ZrVSi (P4/nmm): theory against experiment

Lattice constant a
- measured: 3.695 Å (PbFCl type)
- calculated, DFT (PBE): 3.687 Å
- calculated, r2SCAN meta-GGA: 3.679 Å

Lattice constant c
- measured: 7.212 Å (diffraction)
- calculated, r2SCAN meta-GGA: 7.232 Å
- calculated, DFT (PBE): 7.236 Å

Volume
- measured: 16.41 Å³/atom (diffraction)
- calculated, DFT (PBE): 16.4 Å³/atom
- calculated, HISS+SOC: 16.03 Å³/atom
- calculated, r2SCAN meta-GGA: 16.31 Å³/atom
- calculated, PET-OMat-S (machine-learned potential): 16.43 Å³/atom
- calculated, PET-OMAD-S (machine-learned potential): 15.93 Å³/atom
- calculated, OFR2: 16.08 Å³/atom
- calculated, DFT (PBEsol): 15.93 Å³/atom
- calculated, r2SCAN+D4: 16.21 Å³/atom
- calculated, HSE06 hybrid DFT: 16.12 Å³/atom
- calculated, SCAN: 16.25 Å³/atom
- calculated, MACE-MPA-0 (machine-learned potential): 16.55 Å³/atom
- calculated, PET-MAD-S 1.6 (machine-learned potential): 16.36 Å³/atom
- calculated, DFT-LDA: 15.56 Å³/atom